First-principles data

Within DFT-PBE, Ge3O8Si (space group #5) (uniaxial strain ε = +2% along [100]) is found to have a V/N of 15.7 Å^3/atom.

clinopyroxene magnesium metagermanate (pressurized to 1.5 GPa) was studied in PBEsol+D3(BJ), where its V/N equals 10.7 Å^3/atom. In experiments on MgGeO3 (C2/c) at ambient pressure, the volume is 10.88 Å³/atom (293 K, diffraction).

Within PBE+U, the magnesium cobalt tantalum oxide Mg2CoTa2O8 (space group #15) is found to have a V/N of 11.4 Å^3/atom.

In3GaN4 (space group Pm) (-0.75% biaxial strain in the (001) plane) was studied in DFT (LDA), where its V/N equals 13.8 Å^3/atom.

Pb2GeSe3 (space group P-3m1) was studied in DFT-PBEsol, where its V/N equals 26.0 Å^3/atom.

Within DFT-PBEsol, Cr2NiZn intermetallic (space group #123) (remark: not the ground state) is found to have a V/N of 12.1 Å^3/atom.

the cobalt nickel selenide CoNiSe2 (space group #164) ((0001) biaxial strain, ε = +2%) was studied in PET-OMat-S (machine-learned potential), where its V/N equals 15.4 Å^3/atom.

Within DFT-PBEsol, AgCuPdAl intermetallic (space group #216) is found to have a V/N of 14.1 Å^3/atom.